First-principles data

* orthorhombic GaAlN2 (Pmc2_1, No. 26), -3% uniaxial strain along [010]: PBE hole conductivity effective mass (directional harmonic mean) 0.642 m0, strain energy per atom 9.382 meV atom⁻¹, uniaxial tensile stress (negative in compression) -8.779 GPa
* GaLuO3 (Imm2): RPBE (remark: doubtful) hole conductivity effective mass (directional harmonic mean) 1.408 m0
* rhombohedral BeHgS2 (R3m, No. 160): PBE hole conductivity effective mass (directional harmonic mean) 0.343 m0, Hill-averaged shear modulus G_H 27.22 GPa, Young's modulus E in the Hill approximation 71.37 GPa, elastic modulus C11 85.57 GPa, elastic modulus C12 39.52 GPa
* tetragonal K2Zn6O7 (P4_2/mnm, No. 136), +0.75% biaxial strain in the (100) plane: PBEsol (remark: doubtful) hole conductivity effective mass (directional harmonic mean) 1.092 m0
* orthorhombic GeSc2SeTe3 (Imm2, No. 44), +4.5% biaxial strain in the (100) plane: r2SCAN hole conductivity effective mass (directional harmonic mean) 0.204 m0, strain energy per atom 32.41 meV atom⁻¹, mean in-plane normal stress in the tension-positive convention 3.491 GPa
* monoclinic YGaAl2N4 (C2/m, No. 12), +1% uniaxial strain along [100], other dimensions held: LAK (remark: doubtful: it relaxed to a cell whose proportions differ from the given one's by over 8%) hole conductivity effective mass (directional harmonic mean) 0.495 m0, strain energy per atom 1.100 meV atom⁻¹, uniaxial tensile stress (negative in compression) 3.495 GPa
* chalcopyrite AgAlTe2, +0.8% biaxial strain in the (001) plane: r2SCAN hole conductivity effective mass (directional harmonic mean) 0.315 m0
* wurtzite InP (P63mc): r2SCAN hole conductivity effective mass (directional harmonic mean) 0.208 m0, Hill-averaged shear modulus G_H 34.25 GPa, Young's modulus E in the Hill approximation 87.94 GPa, elastic modulus C11 117.2 GPa, elastic modulus C12 48.82 GPa; vs measured: InP (F-43m): shear modulus 34.3 GPa (isotropic average of measured elastic constants), Young's modulus 86 GPa; InP (P63mc): hole mass 0.25 m_e (nanostructure, in the basal plane, magneto-photoluminescence up to 29 T)
* Li4PCl (R-3m): PBEsol (remark: doubtful) hole conductivity effective mass (directional harmonic mean) 0.464 m0
* tetragonal Sr2TiSnO6 (I4/m, No. 87): PBE (remark: doubtful) hole conductivity effective mass (directional harmonic mean) 1.826 m0
* GaGeInO4 (R3m): r2SCAN hole conductivity effective mass (directional harmonic mean) 4.536 m0
* HfZrTi2O8 (Pm): SCAN (remark: doubtful) hole conductivity effective mass (directional harmonic mean) 1.847 m0
* BeHgZn6S8 (P3m1): LDA hole conductivity effective mass (directional harmonic mean) 0.713 m0
* monoclinic Ga3P2As (Cc, No. 9), -3% biaxial strain in the (001) plane, other dimensions held: PBEsol hole conductivity effective mass (directional harmonic mean) 0.197 m0, strain energy per atom 26.22 meV atom⁻¹, mean in-plane normal stress in the tension-positive convention -6.960 GPa
* cubic AlSb (F-43m, No. 216), on the lattice of GaSb: revPBE+D3(BJ) hole conductivity effective mass (directional harmonic mean) 0.175 m0; vs measured: unstrained AlSb (F-43m): hole mass 0.4 m_e
* SnPbSi2O8 (Pmmm), on the lattice of SnGeSi2O8: r2SCAN+rVV10 hole conductivity effective mass (directional harmonic mean) 1.302 m0
* tetragonal SbSi2TaO8 (I-4m2, No. 119): PBE hole conductivity effective mass (directional harmonic mean) 0.540 m0
* tetragonal PbSrTi2O6 (P4/mmm, No. 123): WC hole conductivity effective mass (directional harmonic mean) 0.488 m0
* monoclinic Ge4SeTe3 (C2/m, No. 12): PBEsol (remark: doubtful: the gap is so narrow that the bands may be inverted) hole conductivity effective mass (directional harmonic mean) 0.058 m0
* orthorhombic AgNO2 (Imm2, No. 44), +2.4% uniaxial strain along [100]: r2SCAN+D4 hole conductivity effective mass (directional harmonic mean) 1.677 m0, strain energy per atom 0.152 meV atom⁻¹, uniaxial tensile stress (negative in compression) 0.408 GPa
* tetragonal Cs2RbTaS8 (I-42m, No. 121): LDA hole conductivity effective mass (directional harmonic mean) 1.381 m0, Hill-averaged shear modulus G_H 10.89 GPa, Young's modulus E in the Hill approximation 28.41 GPa, elastic modulus C11 48.52 GPa, elastic modulus C12 19.17 GPa
* monoclinic OsO4 (C2/c, No. 15): r2SCAN+D3(BJ) (remark: doubtful) hole conductivity effective mass (directional harmonic mean) 4.279 m0
* orthorhombic CsLuHf2O6 (Pmm2, No. 25): PBE (remark: doubtful) hole conductivity effective mass (directional harmonic mean) 2.309 m0
* tetragonal AlPO4 (I-4, No. 82), +2.4% uniaxial strain along [110], other dimensions held: GLLB-SC hole conductivity effective mass (directional harmonic mean) 3.435 m0